rock-salt KBr (Fm-3m): theory against experiment

Poisson's ratio. Calculations give 0.265 with GGA-PBE, 0.25 with RPBE, 0.282 with HSE06+D3, 0.256 with TPSS, 0.295 with LDA, 0.271 with r²SCAN, 0.271 with MS2, 0.265 with HSE, 0.248 with revPBE, 0.265 with PBE0, 0.246 with SevenNet-0+D3(BJ) (machine-learned potential), 0.276 with GGA-PBEsol, 0.275 with optB86b-vdW and 0.287 with rVV10. Experiment gives 0.282 (isotropic average of measured elastic constants).

Grüneisen parameter at 300 K. Calculations give 1.635 with PET-OMAD-S (machine-learned potential), 1.507 with r²SCAN, 1.636 with GGA-PBE, 1.543 with LDA and 1.598 with GGA-PBEsol. In the lab it is 1.43 (adiabatic decompression) and 1.448 (rock salt, single crystal, 300 K).

C11. Calculations give 22.1 GPa with revPBE, 32.7 GPa with PBE0, 50.33 GPa with LDA, 30.44 GPa with GGA-PBE, 46.6 GPa with HSE06+D3, 34.96 GPa with PET-OMAD-S (machine-learned potential), 41 GPa with r2SCAN+D4, 32.7 GPa with HSE, 41.3 GPa with SCAN, 43.3 GPa with optB88-vdW, 26.88 GPa with TPSS, 39.08 GPa with r²SCAN, 40.18 GPa with PBE+D3(BJ) and 36.97 GPa with GGA-PBEsol. In the lab it is 35 GPa (single crystal, 298 K, adiabatic) and 34.6 GPa (adiabatic).